lithium nitrate (LiNO₃) (space group R3̄c, rhombohedral); GGA-PBEsol; volume: 9.4 Å³ per atom
marcasite iron ditelluride (space group Pnnm, orthorhombic); GGA-PBEsol; volume: 20.4 Å³ per atom [lab value: volume = 21.44 Å³/atom (diffraction)]
B20 CoSi (space group P213); PET-OMAD-S+D3(BJ) (machine-learned potential); volume: 10.2 Å³ per atom
CrKRb₂F₆ (space group Fm3̄m, cubic); MACE-MPA-0 (machine-learned potential); volume: 18.6 Å³ per atom [lab value: volume = 17.14 Å³/atom (diffraction)]
Ag₂La (space group Imma, orthorhombic); GGA-PBEsol; volume: 23.3 Å³ per atom
BiYbSb (space group Amm2, orthorhombic); MACE-MPA-0 (machine-learned potential); volume: 29.9 Å³ per atom
MoTiN₂ (space group P6̄m2, hexagonal); GGA-PBEsol; volume: 11.2 Å³ per atom
GaIn₅As₆ (space group Cm, monoclinic); GGA-PBE; volume: 28.6 Å³ per atom
GeSiCSn (space group Cm, monoclinic); DFT-LDA; volume: 17.8 Å³ per atom
Zr₂LaKO₆ (space group I4̄2m, tetragonal); r²SCAN; volume: 13.9 Å³ per atom
Ta2ZnS4 (space group P-3m1); r²SCAN+rVV10; volume: 17.3 Å³ per atom
MoNb (space group Cmmm, orthorhombic); GGA-PBE; volume: 16.8 Å³ per atom